Calculated properties

| compound | space group | system | theory | remark | result | experimental value |
|---|---|---|---|---|---|---|
| RbHgCrF6 | Imma | - | r²SCAN | - | largest atomic spin magnetic moment 2.850 μB | - |
| CrVO4-type PVO4 | Cmcm | spins alternating (001) planes | GGA-PBEsol | - | largest atomic spin magnetic moment 1.755 μB; total energy referenced to the ferromagnetically initialised calculation -36.39 meV per V atom | PVO4 (Cmcm): ordered moment 0.8 μB (for V, at 2 K, by neutron diffraction, on a powder) |
| H4CuO2Cl2 | C2/m, No. 12 | - | HSE03 | not the ground state | largest atomic spin magnetic moment 0.729 μB | - |
| MgMn2F8 | I422 | - | r²SCAN | - | largest atomic spin magnetic moment 3.760 μB | - |